B3 beryllium sulfide, biaxial ε∥ = +0.75%, (111) plane by HSE06 hybrid DFT => cell parameter a 4.871 angstrom, D_calc 2.361 g/cm3, average nearest-neighbor distance ⟨dNN⟩ 2.100 angstrom, minimum first-shell distance around S 2.100 angstrom, maximum first-shell bond length around sulfur 2.112 angstrom, εzz (z normal to the (111) plane) -0.278 %; vs measured: unstrained BeS (ZnS type, F-43m): density 2.36 g/cm³; unstrained BeS (sphalerite, F-43m): a = 4.865 Å (298 K)
Au₃AgPd₂₀ [I4/mmm] by r2SCAN meta-GGA => cell parameter a 5.565 angstrom, lattice constant c 23.75 angstrom, D_calc 12.76 g/cm3, average nearest-neighbor distance ⟨dNN⟩ 2.762 angstrom, minimum first-shell distance around Ag 2.783 angstrom, maximum first-shell bond length around silver 2.851 angstrom
AlGaSTeSe [P1] by HSE06 hybrid DFT => cell parameter a 6.922 angstrom, unit cell dimension b 6.852 angstrom, lattice constant c 6.907 angstrom, D_calc 4.119 g/cm3, average nearest-neighbor distance ⟨dNN⟩ 2.337 angstrom
NiOsSc₂ [P4/mmm] by r2SCAN meta-GGA => cell parameter a 3.212 angstrom, lattice constant c 6.226 angstrom, D_calc 8.759 g/cm3, average nearest-neighbor distance ⟨dNN⟩ 2.751 angstrom
EuNiGe3 [I4mm] by DFT (PBEsol) => cell parameter a 4.288 angstrom, lattice constant c 9.711 angstrom, D_calc 7.972 g/cm3, average nearest-neighbor distance ⟨dNN⟩ 2.480 angstrom; vs measured: a = 4.338, c = 9.895 Å (powder X-ray diffraction)
Cu₂Se₃ [Cmcm], biaxial ε∥ = +1.6%, (010) plane by r²SCAN+rVV10 => cell parameter a 6.394 angstrom, unit cell dimension b 12.55 angstrom, lattice constant c 5.367 angstrom, D_calc 5.612 g/cm3, average nearest-neighbor distance ⟨dNN⟩ 2.405 angstrom, minimum first-shell distance around Cu 2.444 angstrom
Cu₄PdU [F-43m] by r2SCAN meta-GGA => cell parameter a 6.975 angstrom, D_calc 11.72 g/cm3, average nearest-neighbor distance ⟨dNN⟩ 2.597 angstrom
Mn3N2 [I4/mmm], -1% biaxial strain in the (001) plane by DFT (PBEsol) (remark: not the ground state) => cell parameter a 2.768 angstrom, lattice constant c 11.95 angstrom, D_calc 6.995 g/cm3, average nearest-neighbor distance ⟨dNN⟩ 1.907 angstrom, minimum first-shell distance around Mn 1.864 angstrom, maximum first-shell bond length around manganese 1.977 angstrom; vs measured: unstrained Mn3N2 (I4/mmm): a = 2.977, c = 12.265 Å (powder, XRD Rietveld refinement)
tellurium [R-3] by HSE06 hybrid DFT => cell parameter a 12.27 angstrom, lattice constant c 5.275 angstrom, D_calc 5.542 g/cm3, average nearest-neighbor distance ⟨dNN⟩ 2.780 angstrom, minimum first-shell distance around Te 2.780 angstrom, maximum first-shell bond length around tellurium 3.681 angstrom; vs measured: Te (hexagonal chains, P3121): density 6.25 g/cm³ (298 K)
CuCo₄Ta [F-43m] by DFT (PBEsol) => cell parameter a 6.510 angstrom, D_calc 11.56 g/cm3, average nearest-neighbor distance ⟨dNN⟩ 2.427 angstrom, minimum first-shell distance around Ta 2.700 angstrom, maximum first-shell bond length around tantalum 2.819 angstrom
SnTi₂Hf₂S₁₀ [C2/m], at a pressure of 4 GPa by r²SCAN+D3(BJ) => cell parameter a 21.34 angstrom, unit cell dimension b 3.496 angstrom, lattice constant c 8.183 angstrom, D_calc 5.072 g/cm3, average nearest-neighbor distance ⟨dNN⟩ 2.442 angstrom, minimum first-shell distance around Sn 2.506 angstrom
PtAgSr₆ [R-3] by r2SCAN meta-GGA => cell parameter a 7.585 angstrom, lattice constant c 21.80 angstrom, D_calc 3.801 g/cm3, average nearest-neighbor distance ⟨dNN⟩ 3.024 angstrom
C₇H₈Se [P2₁], at a pressure of 1 GPa by r²SCAN+D3(BJ) (remark: doubtful: two programs disagree under rVV10) => cell parameter a 5.403 angstrom
Y₄Ba₃O₉ [R3], biaxial ε∥ = -2.4%, (0001) plane by DFT (PBEsol) => cell parameter a 5.901 angstrom, lattice constant c 25.68 angstrom, D_calc 5.863 g/cm3, average nearest-neighbor distance ⟨dNN⟩ 2.269 angstrom, minimum first-shell distance around Y 2.175 angstrom, maximum first-shell bond length around yttrium 2.400 angstrom; vs measured: unstrained Y4Ba3O9 (R3): a = 6.11, c = 25.187 Å (293 K, X-ray and neutron powder diffraction)
SnAu₁₄Mn [P4/mmm] by r2SCAN meta-GGA (remark: doubtful: the k-mesh, or the interpolation on it, may be too coarse) => cell parameter a 5.961 angstrom, lattice constant c 7.999 angstrom
Al₄Ga₄AsPSb₆ [Cm], at a pressure of 6 GPa by r2SCAN meta-GGA => cell parameter a 28.27 angstrom, unit cell dimension b 4.119 angstrom, lattice constant c 7.131 angstrom, D_calc 5.056 g/cm3, average nearest-neighbor distance ⟨dNN⟩ 2.496 angstrom, minimum first-shell distance around Sb 2.555 angstrom
C₆H₅ClN₂ [P-1] by r²SCAN+D3(BJ) => cell parameter a 6.358 angstrom, unit cell dimension b 7.324 angstrom, lattice constant c 8.116 angstrom, D_calc 1.475 g/cm3, average nearest-neighbor distance ⟨dNN⟩ 1.171 angstrom, minimum first-shell distance around N 1.068 angstrom; vs measured: a = 6.617, b = 7.655, c = 8.35 Å (single crystal, 123 K, single-crystal X-ray diffraction, on the paper's own axes)
GaInPSb [R3m], ε_[11-20] = -3%, uniaxial by r2SCAN meta-GGA => cell parameter a 4.250 angstrom, lattice constant c 42.39 angstrom, D_calc 5.182 g/cm3, average nearest-neighbor distance ⟨dNN⟩ 2.546 angstrom, minimum first-shell distance around Sb 2.651 angstrom, maximum first-shell bond length around antimony 2.782 angstrom
Nb2ZrSeTe5 [P3m1], +2.4% biaxial strain in the (0001) plane by r²SCAN+D3(BJ) => cell parameter a 3.822 angstrom, lattice constant c 19.81 angstrom, D_calc 6.587 g/cm3, average nearest-neighbor distance ⟨dNN⟩ 2.803 angstrom, minimum first-shell distance around Nb 2.649 angstrom, maximum first-shell bond length around niobium 2.839 angstrom
Al₅As₂Sb₃ [R-3m] by r2SCAN meta-GGA => cell parameter a 3.845 angstrom, lattice constant c 49.95 angstrom, D_calc 5.063 g/cm3, average nearest-neighbor distance ⟨dNN⟩ 2.723 angstrom, minimum first-shell distance around Al 2.642 angstrom, maximum first-shell bond length around aluminum 2.899 angstrom
B19 PtV, ε_[100] = +2.4%, uniaxial by r2SCAN meta-GGA => cell parameter a 4.487 angstrom, unit cell dimension b 2.674 angstrom, lattice constant c 4.739 angstrom, D_calc 14.37 g/cm3, average nearest-neighbor distance ⟨dNN⟩ 2.674 angstrom, minimum first-shell distance around Pt 2.674 angstrom; vs measured: PtV (Pmma): a = 4.42 Å (on the paper's own axes)
GaAs₅ [Cc], at a pressure of 4 GPa by rev-vdW-DF2 => cell parameter a 8.845 angstrom, unit cell dimension b 10.84 angstrom, lattice constant c 5.390 angstrom, D_calc 6.132 g/cm3, average nearest-neighbor distance ⟨dNN⟩ 2.495 angstrom, minimum first-shell distance around Ga 2.555 angstrom
CaGe₄O₉ [C2], biaxial ε∥ = -1%, (010) plane by r2SCAN meta-GGA => cell parameter a 7.146 angstrom, unit cell dimension b 11.23 angstrom, lattice constant c 4.680 angstrom, D_calc 4.674 g/cm3, average nearest-neighbor distance ⟨dNN⟩ 1.804 angstrom, minimum first-shell distance around O 1.740 angstrom; vs measured: unstrained CaGe4O9 (hexagonal): density 4.61 g/cm³
P4SO6 [P21/c], at 3 GPa by r²SCAN+D3(BJ) => cell parameter a 7.911 angstrom, unit cell dimension b 8.579 angstrom, lattice constant c 8.892 angstrom, D_calc 2.777 g/cm3, average nearest-neighbor distance ⟨dNN⟩ 1.643 angstrom, minimum first-shell distance around P 1.586 angstrom